DFT results

formula, symmetry, system, functional, remark, result, experimental value
Mn2CdSi, P4/mmm, "(110) surface, 3.9 Å film", RPBE, -, work function φ 3.97 eV, -
Ti3CoPd2Ge3, #38, -, GGA-PBE, -, bulk modulus B 155 GPa, -
ReSSe, #160, "2D sheet, 1L", DFT-LDA, doubtful, work function φ 4.44 eV, -
MgZnIn4S8, #216, -, SevenNet-0 (machine-learned potential), -, cell volume per atom 22.6 Å^3/atom, -
SrMgSe2, #166, "neutral Vac_Se, in-plane biaxial strain of -1.5%, (0001) orientation (pseudocubic {111}), 28-atom simulation cell", GGA-PBEsol, -, mean outward displacement of first-shell atoms from the defect site -0.062 Å; maximum atomic displacement in the host lattice 0.077 Å, -
hafnium digermanide, -, "film, in (001) orientation,, ≈9 Å thick, Hf → Lu substitution at the outermost Hf sites", SCAN, -, density of states N(E) averaged over approximately E_F ± 0.2 eV 0.450 states/eV per atom, -
SrCdZnAs2 (11-20) surface, #156, 4.3 Å thick film, GGA-PBEsol, -, surface energy γ 0.61 J/m2, -
PtSn4, #68, "Pd_Pt, doped with 25% palladium", r²SCAN, -, density of states N(E) averaged over approximately E_F ± 0.4 eV 0.334 states/eV per atom, -
ordered W0.5Mo0.5Si2, #65, "neutral Vac_Si (next to 3 Mo, 5 Si and 2 W), simulation box of 36 atoms", GGA-PBE, -, density of states N(E) averaged over approximately E_F ± 0.4 eV 0.310 states/eV per atom, -
Li2AgAl (110) surface, #216, 4.4 Å thick film, PBE+D4, -, work function φ 3.33 eV, -
HfZr2AlC4, #47, "neutral Zr_Hf, simulation box of 32 atoms", GGA-PBEsol, -, density of states N(E) averaged over approximately E_F ± 0.4 eV 0.367 states/eV per atom, -
SiGeCO2, C2221, -, MACE-MPA-0+D3(BJ) (machine-learned potential), -, modulus of rigidity (Hill average) 31.46 GPa; E_Hill 81.19 GPa; maximum zone-centre vibrational frequency of the computational cell 741.0 1/cm; mixing enthalpy with respect to I-4m2 Ge2CO2 and I-4m2 Si2CO2 -25.69 meV per atom; Poisson's ratio (Hill) 0.290, -
SiGe2N4, #74, -, PET-OMAD-S (machine-learned potential), -, ΔE_f -0.50 eV atom⁻¹, -
orthorhombic germanium(II) selenide, -, "2D sheet, 3-layer slab", r²SCAN, -, electron affinity χ 3.62 eV, GeSe (Pnma): electron affinity 4.27 eV (ionisation energy less the band gap)
TiPtSi2, Pmn21, "(100) surface, 7.1 Å film", GGA-PBEsol, -, density of states N(E) averaged over approximately E_F ± 0.2 eV 0.698 states/eV per atom, -
PbZnS2 (010) surface, #8, 7.6 Å thick film, RPBE, "doubtful: the cells may differ in a second way, such as a distortion that only some of them made, so their differences needn't come from the stated change", ionization potential (IP) 5.16 eV, -